Calculated properties

| crystal | symmetry | system | functional | result | lab value |
|---|---|---|---|---|---|
| WNb3 | Pmmm | Ta substituting for Nb (site 2 of 3), under -0.8% of biaxial strain in the (100) plane ({110} on the underlying cubic axes), 1 in 24 | GGA-PBEsol | unit-cell edge length a 3.211 Å; unit cell dimension b 4.538 Å; cell length c 4.625 Å; mean dopant-site bond length (CN = 8) 2.804 Å; ΔV$_{atom}$/V$_{atom}$ 0.037 % | - |
| GeSiO4 | Pc | - | GGA-PBE | unit-cell edge length a 5.102 Å; unit cell dimension b 7.155 Å; cell length c 5.212 Å; crystal density 2.875 g cm⁻³; mean nearest-neighbour (NN) spacing 1.674 Å; β (conventional cell) 90.71 degrees | - |
| tetragonal K$_2$CdSiSe$_4$ | I$\bar{4}$ | substitutional indium on the cadmium site, 1 out of 4 | GGA-PBE | unit-cell edge length a 7.544 Å; cell length c 8.953 Å; mean dopant-site bond length (CN = 4) 2.840 Å; ΔV$_{atom}$/V$_{atom}$ 2.150 % | - |
| monoclinic PbSi$_3$Ge$_4$ | Pm | - | GGA-PBE | unit-cell edge length a 7.132 Å; unit cell dimension b 4.075 Å; cell length c 7.176 Å; β (conventional cell) 109.4 degrees | - |
| LaCo2Ge2 | I4/mmm | Bi substituting for Ge, 25% Bi | GGA-PBE | unit-cell edge length a 4.268 Å; cell length c 10.28 Å; mean dopant-site bond length (CN = 4) 2.603 Å; ΔV$_{atom}$/V$_{atom}$ 8.263 % | - |
| MoSe2 | - | sheet | GGA-PBEsol | unit-cell edge length a 3.269 Å; vertical distance between the top and bottom atoms 3.331 Å | - |
| trigonal InSb | P3m1 | substitutional aluminum on the indium site, 1 out of 18 | GGA-PBE | unit-cell edge length a 4.665 Å; cell length c 7.683 Å; mean dopant-site bond length (CN = 4) 2.735 Å; ΔV$_{atom}$/V$_{atom}$ -1.048 % | - |
| Ta2O5 | Cmmm | F substituting for O (site 3 of 3), under +1.5% of biaxial strain in the (001) plane, 1 in 20 | GGA-PBE | unit-cell edge length a 3.929 Å; unit cell dimension b 13.35 Å; cell length c 3.870 Å; mean dopant-site bond length (CN = 2) 2.139 Å; ΔV$_{atom}$/V$_{atom}$ -0.244 % | - |
| cubic Mo$_6$PtAl | Pm$\bar{3}$ | substitutional gallium on the platinum site, 1 out of 4 | GGA-PBEsol | unit-cell edge length a 4.938 Å; mean dopant-site bond length (CN = 12) 2.763 Å; ΔV$_{atom}$/V$_{atom}$ -0.226 % | - |
| AlBAs2 | P-4m2 | Si substituting for Al (site 1 of 2), 16.7% Si | GGA-PBEsol | unit-cell edge length a 3.641 Å; cell length c 16.04 Å; mean dopant-site bond length (CN = 4) 2.352 Å; ΔV$_{atom}$/V$_{atom}$ -1.098 % | - |
| hexagonal TaSe$_2$ | P6$_3$/mmc | - | PBE+D3(BJ) | unit-cell edge length a 3.422 Å; cell length c 12.66 Å; crystal density 8.764 g cm⁻³; mean nearest-neighbour (NN) spacing 2.595 Å; average spacing between neighboring layers 6.330 Å | a = 3.43, c = 12.71 Å (2H), density 8.669 g/cm³ (2H) |
| Ta2WVP4 | P3m1 | Se substituting for P (next to 3 Ta and 3 W), 6.25% Se | GGA-PBEsol | unit-cell edge length a 3.237 Å; cell length c 12.93 Å; mean dopant-site bond length (CN = 6) 2.547 Å; ΔV$_{atom}$/V$_{atom}$ 0.782 % | - |
| orthorhombic ordered Mg$_{0.25}$Zn$_{0.75}$S | Pmm2 | (001) biaxial strain, ε$_∥$ = +3% | GGA-PBE | unit-cell edge length a 4.009 Å; unit cell dimension b 8.027 Å; cell length c 5.300 Å | - |
| tetragonal WReO$_6$ | P4/mmm | substitutional nitrogen on the oxygen site (next to 2 Re), 1 out of 24 | GGA-PBE | unit-cell edge length a 5.398 Å; cell length c 3.825 Å; mean dopant-site bond length (CN = 2) 1.831 Å; ΔV$_{atom}$/V$_{atom}$ 0.446 % | - |
| orthorhombic NaSi$_2$N$_3$ | Cmc2$_1$ | - | r²SCAN | unit-cell edge length a 9.454 Å; unit cell dimension b 5.485 Å; cell length c 4.872 Å | a = 9.468, b = 5.502, c = 4.878 Å (293 K, powder X-ray diffraction, on the paper's own axes) |
| monoclinic Ga$_3$Te$_2$Se | C2/m | substitutional iron on the gallium site (next to 1 Ga, 2 Se and 1 Te), 1 out of 18 | PBE+D3(BJ) | unit-cell edge length a 17.31 Å; unit cell dimension b 4.008 Å; cell length c 10.17 Å; mean dopant-site bond length (CN = 4) 2.482 Å; ΔV$_{atom}$/V$_{atom}$ -0.770 % | - |
| SiGe | I-4m2 | - | r²SCAN | unit-cell edge length a 3.927 Å; cell length c 16.62 Å | - |
| cubic Si$_4$GeC$_3$ | P$\bar{4}$3m | substitutional boron on the germanium site, 1 out of 4 | GGA-PBE | unit-cell edge length a 4.626 Å; mean dopant-site bond length (CN = 4) 1.928 Å; ΔV$_{atom}$/V$_{atom}$ -3.765 % | - |
| rhombohedral InAlPSb | R3m | substitutional arsenic on the phosphorus site, 1 out of 7 | GGA-PBEsol | unit-cell edge length a 4.227 Å; cell length c 21.11 Å; mean dopant-site bond length (CN = 4) 2.599 Å; ΔV$_{atom}$/V$_{atom}$ 0.817 % | - |
| CuPt-ordered In$_{0.5}$Al$_{0.5}$P | R3m | - | GGA-PBEsol | unit-cell edge length a 4.009 Å; cell length c 19.66 Å; crystal density 3.709 g cm⁻³; mean nearest-neighbour (NN) spacing 2.407 Å; In–neighbour distance averaged over the 4 closest atoms 2.511 Å | - |
| tetragonal ordered In$_{0.5}$Al$_{0.5}$Sb | P$\bar{4}$m2 | substitutional tin on the antimony site, 12.5% Sn doping, -2.25% biaxial strain in the (001) plane | GGA-PBEsol | unit-cell edge length a 4.372 Å; cell length c 6.545 Å; mean dopant-site bond length (CN = 4) 2.701 Å; ΔV$_{atom}$/V$_{atom}$ 0.786 % | - |
| tetragonal B$_2$TaNbO$_8$ | I$\bar{4}$m2 | substitutional tin on the tantalum site, 1 out of 4 | GGA-PBE | unit-cell edge length a 6.305 Å; cell length c 5.532 Å; mean dopant-site bond length (CN = 8) 2.147 Å; ΔV$_{atom}$/V$_{atom}$ 1.033 % | - |
| monoclinic B$_2$NP | Cm | substitutional oxygen on the nitrogen site (site 1 of 3), 1 out of 8 | GGA-PBE | unit-cell edge length a 10.40 Å; unit cell dimension b 5.807 Å; cell length c 5.888 Å; mean dopant-site bond length (CN = 4) 1.840 Å; ΔV$_{atom}$/V$_{atom}$ -0.908 % | - |
| tetragonal InGaScSb$_3$ | I4mm | - | r²SCAN | unit-cell edge length a 4.028 Å; cell length c 20.05 Å | - |
| tetragonal Pt$_2$CuAl | P4/mmm | substitutional silver on the copper site, with 25% silver | GGA-PBE | unit-cell edge length a 4.014 Å; cell length c 3.592 Å; mean dopant-site bond length (CN = 12) 2.782 Å; ΔV$_{atom}$/V$_{atom}$ 2.521 % | - |
| GeSi4C5 | R3m | - | GGA-PBEsol | unit-cell edge length a 3.115 Å; cell length c 38.27 Å; crystal density 3.794 g cm⁻³; mean nearest-neighbour (NN) spacing 1.898 Å; Ge–neighbour distance averaged over the 4 closest atoms 1.949 Å | - |
| orthorhombic CsLi$_2$I$_3$ | Immm | - | GGA-PBE | unit-cell edge length a 4.956 Å; unit cell dimension b 6.272 Å; cell length c 14.71 Å; crystal density 3.830 g cm⁻³; mean nearest-neighbour (NN) spacing 3.022 Å; Cs–neighbour distance averaged over the 8 closest atoms 3.998 Å | - |
| Ta3NbN4O4 | Cm | C substituting for N (next to 1 Nb and 1 Ta), 12.5% C | r²SCAN | unit-cell edge length a 13.14 Å; unit cell dimension b 3.861 Å; cell length c 6.756 Å; mean dopant-site bond length (CN = 2) 1.995 Å; ΔV$_{atom}$/V$_{atom}$ 0.958 % | - |
| rock-salt HfN | - | substitutional tin on the hafnium site, 1 out of 27 | r²SCAN | unit-cell edge length a 4.535 Å; mean dopant-site bond length (CN = 6) 2.249 Å; ΔV$_{atom}$/V$_{atom}$ 0.656 % | - |
| TaMoSe4 | P-6m2 | As substituting for Se (next to 3 Mo), 1 in 16 | PBE+D3(BJ) | unit-cell edge length a 3.370 Å; cell length c 12.17 Å; mean dopant-site bond length (CN = 3) 2.543 Å; ΔV$_{atom}$/V$_{atom}$ -1.865 % | - |
| HfMoN2 | P-6m2 | - | GGA-PBEsol | unit-cell edge length a 2.928 Å; cell length c 5.771 Å; crystal density 11.72 g cm⁻³; mean nearest-neighbour (NN) spacing 2.188 Å; shortest interatomic distance 2.152 Å | - |
| tetradymite-type Sb$_2$SeTe$_2$ | - | - | PBE+D3(BJ) | unit-cell edge length a 4.188 Å; cell length c 29.30 Å; crystal density 6.465 g cm⁻³; mean nearest-neighbour (NN) spacing 2.987 Å; average spacing between neighboring layers 9.768 Å | a = 4.188, c = 29.937 Å (tetradymite type) |